Simulation summary

When Sr2SnTiO6 in I4/m (-1.5% biaxial strain in the (100) plane) is calculated with PBEsol (remark: without LO-TO splitting), the top zone-centre optical mode is 812 cm⁻¹. When AlB2-type ThAl2 (+2.4% [0001] uniaxial strain, lateral dimensions fixed) is calculated with PBEsol (remark: without LO-TO splitting), the top zone-centre optical mode is 393 cm⁻¹. When NaCl-type CsF (biaxially strained by +1% in the (001) plane) is calculated with PBEsol (remark: without LO-TO splitting), the top zone-centre optical mode is 122 cm⁻¹. Experimentally, CsF (Fm-3m) has a highest zone-centre phonon of 127 cm⁻¹ (film, far-infrared transmission). When scheelite SrWO4 (+3.6% [001] uniaxial strain, lateral dimensions fixed) is calculated with PBEsol (remark: without LO-TO splitting), the top zone-centre optical mode is 907 cm⁻¹. When unstrained SrWO4 (I41/a) is measured, the highest zone-centre phonon is 921 cm⁻¹ (room-temperature Raman scattering). We ran SevenNet-l3i5 (machine-learned potential) on GaScInN3 in P3m1 (remark: without LO-TO splitting) and found that its top zone-centre optical mode is 573 cm⁻¹. When AuZnGa in F-43m is calculated with MACE-MPA-0 (machine-learned potential) (remark: without LO-TO splitting), the top zone-centre optical mode is 135 cm⁻¹. When δ-TiN is calculated with SCAN (remark: without LO-TO splitting), the top zone-centre optical mode is 507 cm⁻¹. We ran SevenNet-l3i5 (machine-learned potential) on Ti2CuNiAl8 in P4/mmm (remark: without LO-TO splitting) and found that its top zone-centre optical mode is 423 cm⁻¹.